Computed values

PBEsol gives ZrOs [Pm-3m] a mean atomic volume of 17.1 Å³/atom. Experiment gives it a volume of 17.37 Å³/atom (diffraction).